DFT results

* Ge₂SSe, ultrathin sheet, uniaxially strained in-plane by +0.5%, normal to a shortest lattice vector: LDA theoretical lowest direct bandgap 1.012 eV
* thortveitite-type magnesium diarsenate, (010) in-plane biaxial strain of +3%: r²SCAN theoretical lowest direct bandgap 4.129 eV
* NaAlH₄ (sodium aluminium hydride) [I4₁/a, no. 88]: HSE06@PBE theoretical E_gap 5.79 eV
* Pb4C3Ge [P-4m2], +2% biaxial strain in the (001) plane: PBEsol (remark: doubtful) E_strained − E_unstrained 4.954 meV/atom
* WMoCo₆ [P6̄m2, no. 187], at a pressure of 5 GPa: PBE net spin moment 0.19 μB/atom
* wurtzite aluminium phosphide: HSE06@PBE theoretical lowest direct bandgap 3.152 eV [measured: AlP (F-43m): smallest direct gap = 3.6 eV (298 K)]
* Al₂GaP₂As [Imm2, no. 44]: GFN1-xTB (tight binding) average volume per atom 21.9 Å³ per atom
* vacancy-ordered double perovskite cesium hexabromoplatinate(IV): PET-OMat-S (machine-learned potential) average volume per atom 37.5 Å³ per atom
* ilmenite-type MgGeO3 [R-3], at 3 GPa: r²SCAN theoretical E_gap 4.84 eV [measured: MgGeO3 (Pbca) at ambient pressure: optical gap = 5.68 eV (polycrystal, 295 K, diffuse reflectance)]
* Ga4TeSeS2 [P3m1], -0.8% biaxial strain in the (0001) plane: LDA theoretical lowest direct bandgap 0.181 eV
* calcite-type manganese(II) carbonate: PBEsol (remark: not the ground state) calculated density 3.776 g/cm³, average nearest-neighbour interatomic distance 1.469 Å, lattice constant a 4.759 Å, lattice parameter c 15.46 Å, average nearest-neighbor distance at the 6-coordinate Mn site 2.174 Å [measured: density = 3.7 g/cm³ (rhodochrosite, at STP), a = 4.777, c = 15.664 Å (calcite type (rhodochrosite), 299 K, X-ray diffraction)]
* LaNi₂Zn [P6₃/mmc, no. 194], (101̄0) in-plane biaxial strain of -1.5%: PBE theoretical E_gap 0.00 eV
* Fe₉CoPd₂ [P4/mmm, no. 123], (001) in-plane biaxial strain of -0.75%: LDA net spin moment 2.11 μB/atom
* GeSe (germanium monoselenide), ultrathin sheet: PBEsol theoretical E_gap 0.87 eV
* Co₅Pt₃Ni₂ [P4/mmm, no. 123]: PBEsol electronic DOS in a window of about ±0.2 eV centered on the Fermi energy 1.310 states/eV per atom, spin polarisation near the Fermi level -71.09 %, maximum spin magnetic moment on a single atom 1.785 μ_B
* WS₃ (tungsten trisulphide) [Pm3̄m, no. 221], (001) in-plane biaxial strain of +4.5%: LDA average in-plane stress (tensile positive) 9.102 GPa
* Al₂Se₂Te [R3̄m, no. 166], in the unit cell of Ga₂Se₂Te: PBE+D3(BJ) electronic DOS in a window of about ±0.2 eV centered on the Fermi energy 0.174 states/eV per atom
* Si₃C₂Ge [I4̄m2, no. 119]: r²SCAN electronic DOS in a window of about ±0.2 eV centered on the Fermi energy 0.184 states/eV per atom
* ReMoO₆ [P4/mmm, no. 123], +2.4% (001) biaxial strain, out-of-plane dimension fixed: PBE electronic DOS in a window of about ±0.2 eV centered on the Fermi energy 0.169 states/eV per atom, E_strained − E_unstrained 28.60 meV/atom, average in-plane stress (tensile positive) 13.04 GPa
* Zn3STe2 [C222], +2.4% biaxial strain in the (001) plane, other dimensions held: PBEsol hole effective mass mh* harmonically averaged over directions 0.212 m0, E_strained − E_unstrained 9.603 meV/atom, average in-plane stress (tensile positive) 2.769 GPa
* CuCNSe [R3m, no. 160], in the unit cell of CuCNS: PBEsol hole effective mass mh* harmonically averaged over directions 0.389 m0
* CdNiO₂ [R3̄m, no. 166]: PET-OMat-S (machine-learned potential) elastic stiffness c44 57.96 GPa
* Ag₃Cu₃SnGe [Pmm2, no. 25]: PBE E_f 0.08 eV/atom
* B1 aluminium nitride: GW (G₀W₀@PBE) theoretical lowest direct bandgap 7.286 eV [measured: AlN (F-43m): smallest direct gap = 5.93 eV (film, spectroscopic ellipsometry)]